1. CrTl₃O₃ in I4̄3m: PBE+U a 11.50 Å
2. theta-Ga₂Cu in P4/mmm, -1.5% (001) biaxial strain: DFT-PBEsol a 2.767 Å, lattice parameter c 5.781 Å, density 7.618 g/cm^3, mean NN distance 2.504 Å, d_min(Ga–first shell) 2.476 Å, largest Ga–ligand distance in the first coordination shell 2.767 Å [experiment: unstrained Ga2Cu (θ, tetragonal, P4/mmm): a = 2.83, c = 5.839 Å]
3. GeSb₂S₂Te₂ in Cm, at a pressure of 0.5 GPa: DFT-r2SCAN a 13.28 Å, b 5.831 Å, lattice parameter c 11.89 Å, density 5.037 g/cm^3, mean NN distance 2.557 Å, d_min(S–first shell) 2.329 Å
4. MnP-type iridium monosilicide: DFT-PBEsol a 5.539 Å, b 3.226 Å, lattice parameter c 6.280 Å, density 13.04 g/cm^3, mean NN distance 2.412 Å, d_min(Ir–any atom) 2.412 Å [experiment: a = 5.558, b = 3.211, c = 6.273 Å (diffraction, on the paper's own axes), density 13.065 g/cm³ (X-ray)]
5. laurite (ruthenium disulfide): DFT-PBE a 5.646 Å, density 6.098 g/cm^3, mean NN distance 2.262 Å, d_min(Ru–first shell) 2.364 Å, largest Ru–ligand distance in the first coordination shell 2.364 Å [experiment: a = 5.59 Å (pyrite), density 6.248 g/cm³ (laurite, X-ray density)]
6. RhCuAl6 in P-6m2, at 2.5 GPa: DFT-PBEsol a 4.274 Å, lattice parameter c 7.522 Å, density 4.581 g/cm^3, mean NN distance 2.461 Å, average of the 11 shortest interatomic distances from the Rh site 2.647 Å
7. Ti₅HfN₆ in P2/m, -3.6% (001) biaxial strain: DFT-PBEsol a 5.036 Å, b 2.911 Å, lattice parameter c 7.573 Å, density 7.507 g/cm^3, mean NN distance 2.075 Å, d_min(Hf–first shell) 2.147 Å
8. RuCuAl2 in Cmmm, -1.5% biaxial strain in the (100) plane: DFT-PBEsol a 5.831 Å, b 23.68 Å, lattice parameter c 2.991 Å, density 7.031 g/cm^3, mean NN distance 2.541 Å, d_min(Ru–first shell) 2.521 Å